Q: What does rigid-ion Morse (force field) give for TiGeO4(1 0 0) surface (space group Imm2) (film 3.7 angstroms in thickness)?
A: The surface formation energy is 0.72 J/m².

Q: What does r2SCAN+rVV10 give for Sc3PbC (space group P4/mmm) (at a (001) biaxial strain of -1.5%, indices referred to the ordered structure's axes)?
A: The density of states within about 0.4 eV of the Fermi energy is 0.439 states/eV per atom.

Q: What does HSE06@PBE give for the (11-20) surface of InGaN2 (space group P3m1) (8.4 Å film)?
A: The calculated electronic band gap is 1.71 eV.
Experiment gives In0.5Ga0.5N (alloy, wurtzite, P63mc) a band gap of 1.75 eV (film, 295 K, optical absorption).

Task: estimate the PBE+D3(BJ) result for InGaO3(0001) surface (space group R-3) (film 9.4 angstroms in thickness).
Answer: conduction band minimum below the vacuum level 4.80 eV

Q: What does DFT (PBEsol) give for LiAg3(1 0 0) surface (space group I4/mmm) (film 8.0 angstroms in thickness)?
A: The surface formation energy is 1.01 J/m².

Q: What does DFT (PBE) give for TiSi3C4(11-20) surface (space group P3m1) (film 7.8 angstroms in thickness)?
A: The surface formation energy is 2.16 J/m².

Q: What does DFT-LDA give for a neutral S-site vacancy (V_S) in molybdenite (molybdenum disulphide) (space group P63/mmc) (24-site supercell)?
A: The calculated electronic gap between occupied and empty levels is 0.182 eV.

Q: What does DFT (PBEsol) give for As substituting for Se in Cd2HgSeTe2 (space group P3m1) (1 in 4)?
A: The unit cell dimension a is 4.495 angstrom, the lattice constant c is 11.00 angstrom, the avg. dopant–NN distance (4 neighbors) is 2.589 angstrom and the relative change in volume per atom is -0.701 %.

Q: What does PET-OMat-S (machine-learned potential) give for B32 sodium thallide(0 0 1) surface (film 9.6 angstroms in thickness)?
A: The surface formation energy is 0.31 J/m².

Q: What does WC give for HfCoNiSi2(1 0 0) surface (space group I-4m2) (film 7.5 angstroms in thickness)?
A: The work function φ is 4.52 eV.

Task: estimate the r2SCAN meta-GGA result for a sheet of C (space group R-3m) (2 layers) (remark: doubtful).
Answer: work function φ 4.33 eV
In the lab, C (P63/mmc) shows a work function of 4.8 eV (film, 7 layers, Kelvin probe force microscopy in ultra-high vacuum).

Q: What does DFT-LDA give for CaMgS2(10-10) surface (space group R-3m) (film 5.6 angstroms in thickness)?
A: The ionization potential is 4.53 eV.